First-principles data

Crystal & Symmetry & Case & Theory & Calculated band gap [eV] & observed \\
\hline
AsB2KO6 & #148 & - & HSE & 5.65 & - \\
CsI2 & #12 & - & HSE & 2.62 & - \\
Sr4Y3Sc5O16 & Pm & - & HSE12s & 5.49 & - \\
CaScAu2Ga2 & P-3m1 & at 8 GPa & vdW-DF3-opt1 & 0.00 & - \\
Ga3AsP2 & Cmc21 & - & HSE & 1.84 & - \\
BiO4Ta & #88 & - & DD-r2SCANH & 5.15 & BiO4Ta (P-1): band gap 3.06 eV (powder, UV-vis diffuse reflectance) \\
Ca6Se8Zr & #225 & at 1 GPa & PBEsol0 & 3.09 & - \\
TaNbV2Al2 & Imm2 & - & HSE & 0.00 & - \\